{"compound": "ordered Mg₀.₂₅Zn₀.₇₅O", "space_group": "No. 156", "system": "(0001) biaxial strain, ε_∥ = +2.4%, ε_⊥ = 0", "method": "GGA-PBE", "remark": "doubtful", "average electronic part of the relative permittivity": 4.528, "orientationally averaged refractive index in the long-wavelength limit": 2.128}
{"compound": "CoNi₇Ge₄Si₄", "space_group": "No. 6", "method": "r²SCAN", "shortest Si–neighbor distance in the first coordination shell [Å]": 2.242, "longest Si–neighbour distance in the first coordination sphere [Å]": 2.730}
{"compound": "wurtzite ZnO", "space_group": "P63mc", "system": "+1.5% biaxial strain in the (11-20) plane", "method": "rigid-ion Morse (force field)", "strain energy per atom [meV atom⁻¹]": 2.743, "average of the two in-plane principal stresses (tension taken as positive) [GPa]": 2.612}
{"compound": "La2Au4AgAl", "space_group": "R-3m", "method": "LAK", "remark": "doubtful: it includes the strain energy of another functional's geometry", "heat of formation [eV atom⁻¹]": -0.66}
{"compound": "ordered Mg₀.₅Cd₀.₅S", "space_group": "No. 166", "system": "at a pressure of 4 GPa", "method": "r²SCAN", "a-axis length [Å]": 3.716, "c lattice constant [Å]": 18.23, "ρ [g/cm^3]": 4.589, "nearest-neighbor distance averaged over all atoms [Å]": 2.605, "shortest Cd–neighbor distance in the first coordination shell [Å]": 2.680, "longest Cd–neighbour distance in the first coordination sphere [Å]": 2.680}
{"compound": "Mg2VGaO5", "space_group": "Cc", "method": "r²SCAN", "largest atomic spin magnetic moment [μB]": 1.850}
{"compound": "Cs₂Pb₂Cl₃I₃", "space_group": "No. 47", "method": "GGA-PBE", "hole effective mass m_h* harmonically averaged over directions [mₑ]": 0.167}
{"compound": "FeSi-type ruthenium monosilicide", "space_group": "No. 198", "method": "GGA-PBEsol", "remark": "doubtful: it includes the strain energy of another functional's geometry", "heat of formation [eV atom⁻¹]": -0.70, "experiment": "RuSi (phase not stated): formation enthalpy -67 kJ/mol, or -0.347 eV/atom (298 K)"}
{"compound": "lithium tantalum niobium oxide Li₂TaNbO₆", "space_group": "No. 148", "method": "GGA-PBEsol", "compression modulus [GPa]": 149}
{"compound": "Nb₂CN", "space_group": "No. 164", "system": "-1% biaxial strain parallel to (0001)", "method": "GGA-PBEsol", "remark": "without LO-TO splitting", "highest-frequency Γ mode without LO–TO splitting [1/cm]": 737}
{"compound": "WMoS4", "system": "sheet, -1% uniaxial strain along a shortest lattice vector", "method": "revPBE", "electron affinity [eV]": 3.86}
{"compound": "MnFe₂Pd₂Ni₇ intermetallic", "space_group": "No. 25", "method": "SevenNet-l3i5 (machine-learned potential)", "mean atomic volume [A^3/atom]": 12.0}
{"compound": "ordered Sn₀.₂Si₀.₈C", "space_group": "No. 156", "system": "at a pressure of 6 GPa", "method": "GW (G0W0 from PBE)", "calculated min. direct gap [eV]": 3.016}
{"compound": "rutile GeO2", "space_group": "P42/mnm", "method": "HSE06@PBE", "calculated band gap [eV]": 3.76, "experiment": "band gap 4.68 eV (rutile, 10 K, optical absorption)"}
{"compound": "ordered Hf₀.₅Zr₀.₅O₂", "space_group": "No. 115", "system": "+1% biaxial strain parallel to (001)", "method": "HSE06@PBE", "calculated min. direct gap [eV]": 6.215}
{"compound": "Sn2SiGeSe8", "space_group": "P-1", "system": "at 1 GPa", "method": "GGA-PBEsol", "longest Se–neighbour distance in the first coordination sphere [Å]": 2.993, "change in cell volume [%]": -1.999}
{"compound": "lanthanum manganese aluminum oxide La₂MnAlO₆", "space_group": "No. 123", "method": "MACE-MPA-0 (machine-learned potential)", "Hill-averaged shear modulus G_H [GPa]": 89.35, "Young's modulus (Voigt–Reuss–Hill average) [GPa]": 228.9, "C11 [GPa]": 289.7, "C12 [GPa]": 121.6, "C13 [GPa]": 128.4, "C33 [GPa]": 238.4}
{"compound": "TiF2Br2", "space_group": "Cmmm", "method": "GLLB-SC", "remark": "doubtful", "conduction-band effective mass [mₑ]": 1.94}
{"compound": "Mo3Te", "space_group": "Fm-3m", "method": "GGA-PBEsol", "remark": "doubtful", "mean Fermi velocity ⟨v_F⟩ [10⁵ m/s]": 2.712}
{"compound": "LiNbO3-type zinc metagermanate", "method": "PBE+D3", "hole effective mass m_h* harmonically averaged over directions [mₑ]": 2.704}
{"compound": "hafnium germanide Hf₃Ge", "space_group": "No. 223", "method": "PET-OMat-S (machine-learned potential)", "longitudinal sound speed in the polycrystalline material [km s⁻¹]": 3.630, "polycrystalline transverse sound velocity [km s⁻¹]": 1.875, "Θ_D (elastic) [K]": 229.9}
{"compound": "CdZn2S3", "space_group": "Imm2", "system": "-0.5% biaxial strain in the (100) plane", "method": "GGA-PBE", "frequency of the lowest Γ-point optical mode (negative values denote imaginary frequencies) [1/cm]": 61.69, "average electronic part of the relative permittivity": 6.040, "orientationally averaged refractive index in the long-wavelength limit": 2.458}
{"compound": "Mg₂AsI", "space_group": "No. 160", "system": "-3% biaxial strain parallel to (0001)", "method": "HSE06@PBE", "calculated min. direct gap [eV]": 1.534}
{"compound": "strontium magnesium tungstate", "space_group": "No. 87", "method": "PET-OMat-S (machine-learned potential)", "mean atomic volume [A^3/atom]": 12.9}
{"compound": "PbHfO3", "space_group": "P4mm", "method": "GGA-PBEsol", "mean atomic volume [A^3/atom]": 14.0, "experiment": "PbHfO3 (Pbam): volume 14.10 Å³/atom (100 K, diffraction)"}
{"compound": "zinc tin nitride", "space_group": "No. 160", "system": "+1% biaxial strain parallel to (0001)", "method": "r²SCAN", "strain energy per atom [meV atom⁻¹]": 2.619, "average of the two in-plane principal stresses (tension taken as positive) [GPa]": 3.213}
{"compound": "H3OCl", "system": "sheet", "method": "HSE", "calculated band gap [eV]": 7.18}
{"compound": "Cu₂GaBS₄", "space_group": "No. 82", "method": "MACE-MPA-0+D3(BJ) (machine-learned potential)", "heat of formation [eV atom⁻¹]": -0.55}
{"compound": "gadolinium copper antimonide Gd₃Cu₃Sb₄", "space_group": "No. 220", "method": "PBE+U", "largest atomic spin magnetic moment [μB]": 6.920}
{"compound": "Ga2B2N3P", "space_group": "Pmm2", "system": "at 2 GPa", "method": "PBE+D3(BJ)", "DOS within ~0.2 eV of E_F [states/eV per atom]": 0.185}
{"compound": "TiS2", "system": "sheet", "method": "GGA-PBE", "average two-dimensional elastic modulus E_2D [N/m]": 73.92}
{"compound": "chromium vanadium oxide CrVO₃", "space_group": "No. 161", "method": "GGA-PBE", "heat of formation [eV atom⁻¹]": -2.06}